Calculated properties

At the mBJ level, In2SnTeO8 in Cmmm shows a reciprocal of the direction-averaged inverse hole effective mass of 2.019 mₑ. At the LDA+U level, SrMoS₄ in I4₁/a shows a reciprocal of the direction-averaged inverse hole effective mass of 1.075 mₑ, a G_VRH of 11.22 GPa, a Young's modulus E in the Hill approximation of 31.05 GPa, a C11 of 63.87 GPa and a C12 of 36.42 GPa. At the r²SCAN level, Lu₃CuO₆ in P-1 (uniaxially strained by +3% along [100]) shows a frequency of the lowest Γ-point optical mode (negative values denote imaginary frequencies) of 70.48 cm^-1. According to PBEsol, TiZrGe in Ima2 has a frequency of the lowest Γ-point optical mode (negative values denote imaginary frequencies) of 123.4 cm^-1, an electron-phonon coupling parameter of 0.252 and an electronic mean free path at T = 300 K of 6.995 nm. At the Stillinger-Weber (force field) level, CdS in P6₃mc (external pressure of 6 GPa) shows a mean atomic volume of 22.8 Å³/atom. As measured, CdS (F-43m) at ambient pressure has a volume of 24.81 Å³/atom (diffraction). At the MN15 level, RbNaMg2As2 in P4mm shows a calculated band gap of 2.58 eV. According to HSE12s, Sr3Ca2Bi2O2 in P-4m2 has a mean atomic volume of 26.9 Å³/atom. According to TM, MoWOF8 in Cm (remark: doubtful) has a conduction-band effective mass of 3.74 mₑ. At the PET-OMat-S+D3(BJ) (machine-learned potential) level, In₃GaB₂As₆ in P3m1 shows a mean atomic volume of 22.3 Å³/atom. According to HSE06+D3, GaSBr in Pmn2₁ has a calculated minimum direct band gap of 3.432 eV. According to HLE16, RbNaTeBr₄Cl₂ in C2 (remark: doubtful) has a conduction-band effective mass of 3.63 mₑ. At the r2SCAN+D3(BJ)-ATM level, MgLiVO₄ in Cmcm shows an ε(0) of 8.8. In experiments on it, the static permittivity is 9.1 (microwave dielectric measurement). At the PBEsol level, Lu₈Si₅C in I-4 shows a mean atomic volume of 20.4 Å³/atom. According to Stillinger-Weber (force field), CdZn₄Se₂Te₃ in R3m has a frequency of the lowest Γ-point optical mode (negative values denote imaginary frequencies) of 33.09 cm^-1. At the r2SCAN+SOC level, In₅P₂AsSb₂ in I-4m2 shows a mean atomic volume of 29.8 Å³/atom. At the LDA level, ZnCdS₂ in P4/mmm shows a mean atomic volume of 17.4 Å³/atom. At the PBEsol level, Cs2K2OAt2 in I4/mmm shows a bulk modulus B of 12 GPa. According to HISS, Tl2ZrF6 in P-3m1 (+3% biaxial strain in the (0001) plane, other dimensions held) has a calculated band gap of 6.51 eV. At the HISS+SOC level, TaCu2 in I4/mmm shows a calculated band gap of 0.00 eV. According to PBEsol+D3(BJ), Ba₂AlO₃Br in P4/nmm (remark: doubtful: it includes the strain energy of another functional's geometry) has a ΔHf of -3.01 eV per atom. At the r2SCAN+rVV10 level, tetradymite (Bi2Te2S) in R-3m shows a frequency of the lowest Γ-point optical mode (negative values denote imaginary frequencies) of 36.26 cm^-1. At the HISS level, ScPt₂Si₂ in I4/mmm shows a calculated band gap of 0.00 eV. According to LDA, As₂GaN₃ in P3m1 (remark: doubtful: it relaxed to a cell whose proportions differ from the given one's by over 8%) has a mean density of states in a window of roughly ±0.2 eV centred on EF of 0.096 states/eV per atom. At the PET-OMAD-S (machine-learned potential) level, Pt₂RhAuZn₂ in I4/mmm shows a shear sound speed (polycrystalline) of 1.810 km s⁻¹ and a θD from elastic constants of 250.5 K. At the vdW-DF2 level, MgLu₂Zn in P4/mmm shows a ΔHf of -0.18 eV per atom. According to HSE06, Sn2Ge2RuP4 in P1 has a calculated band gap of 1.40 eV. At the EAM (force field) level, TiPd₅ in Cmmm shows a frequency of the lowest Γ-point optical mode (negative values denote imaginary frequencies) of 108.2 cm^-1. At the WC level, wurtzite GaP in P6₃mc (uniaxially strained by +1.6% along [11-20]) shows a calculated minimum direct band gap of 1.105 eV. In the lab, GaP (wurtzite, P63mc) shows a band gap of 2.13 eV (nanostructure, 4 K). At the r²SCAN level, NiSiO₃ in R-3 (uniaxially strained by -1.5% along [0001]) shows a total magnetic moment per atom of 0.40 μB per atom. According to HSE06, CdZn₃Ge₂O₈ in R-3m has a calculated minimum direct band gap of 2.952 eV. At the HSE06 level, CaTiN₂ in R-3m shows a calculated minimum direct band gap of 2.071 eV. At the PET-OMat-S (machine-learned potential) level, Sr₂Ca₂P₂S in I4/mmm shows a frequency of the lowest Γ-point optical mode (negative values denote imaginary frequencies) of -65.33 cm^-1.